DFT results

* MnFeSe2I [C2/m, #12]: r2SCAN+rVV10 volume 25.1 Å³/atom
* CaSeO4 [P2/c]: r²SCAN volume 11.9 Å³/atom
* zinc telluride [P4/nmm, #129]: r2SCAN+rVV10 volume 27.6 Å³/atom; vs measured: ZnTe (F-43m): volume 28.22 Å³/atom (diffraction)
* CrRhSn2 [Amm2, #38]: r²SCAN volume 20.2 Å³/atom